Mn5Si3O12 (Ia-3d) by BEEF-vdW → net spin moment 0.1 Bohr magnetons per atom
Co<sub>2</sub>Si (Pnma) by BLYP → mean atomic volume 11 Å3/atom; vs measured: volume = 10.89 Å³/atom (diffraction)
Pb2Nb2O3(SeO3)4 (C2/c) by r²SCAN+D4 → lattice parameter a 26.600 Å, cell length b 7.017 Å, lattice parameter c 7.670 Å, beta 94.32 deg
Ni<sub>3</sub>TeO<sub>6</sub> (R3) by r2SCAN meta-GGA → mean atomic volume 10 Å3/atom; vs measured: volume = 10.37 Å³/atom (292 K, diffraction)
MAX-phase Ti<sub>2</sub>GeC by r2SCAN meta-GGA → bulk elastic modulus 166 GPa; vs measured: bulk modulus = 211 GPa (298 K, compression)
rock-salt EuTe (Fm-3m) by PBE0 → θ<sub>D</sub> 189 K; vs measured: Debye temperature = 189 K (single crystal, from elastic constants, from ultrasonic elastic constants at 77.6 K)
In<sub>6</sub>S<sub>7</sub> (P2<sub>1</sub>/m), with r2SCAN cell and atomic positions by HISS → computed band gap 1.0 eV; vs measured: band gap = 0.75 eV (intrinsic dark conductivity)
wurtzite CdS (P6<sub>3</sub>mc) by r2SCAN meta-GGA → heat of formation -0.8 eV/atom; vs measured: formation enthalpy = -161.9 kJ/mol, or -0.839 eV/atom (greenockite, 298.15 K)
CaF<sub>2</sub> (Fm-3m) by HSE06 hybrid DFT → computed band gap 9.3 eV; vs measured: optical gap = 11.2 eV (VUV reflectance)
rock-salt SrSe (Fm-3m) by r²SCAN+D3 (remark: without LO-TO splitting) → ω<sub>max</sub>(Γ) 140 cm-1; vs measured: zone-centre TO phonon = 141 cm⁻¹
β-Ba<sub>2</sub>TiO<sub>4</sub> by PBE+D3 → heat of formation -3.1 eV/atom; vs measured: formation enthalpy = -2243 kJ/mol
GdScO3 (Pnma) by rev-vdW-DF2 (remark: in its own antiferromagnetic order) → net spin moment 0.0 Bohr magnetons per atom
Pb<sub>4</sub>V<sub>2</sub>O<sub>4</sub>(Se<sub>2</sub>O<sub>5</sub>)(SeO<sub>3</sub>)<sub>4</sub> (Fdd2), with r2SCAN cell and atomic positions by HSE06 hybrid DFT → computed band gap 3.6 eV
cerussite (PbCO<sub>3</sub>) by HSE06 hybrid DFT → lattice parameter a 6.235 Å, cell length b 5.189 Å, lattice parameter c 8.502 Å; vs measured: a = 5.182, b = 8.495, c = 6.144 Å (aragonite type, single crystal, 300 K, Pmcn setting, single-crystal XRD, on the paper's own axes)
MoOCl2 (C2/m) by BLYP (remark: it relaxed far from the starting structure) → net spin moment 0.0 Bohr magnetons per atom
Ta<sub>4</sub>AlC<sub>3</sub> MAX phase by r²SCAN-L → heat of formation -0.5 eV/atom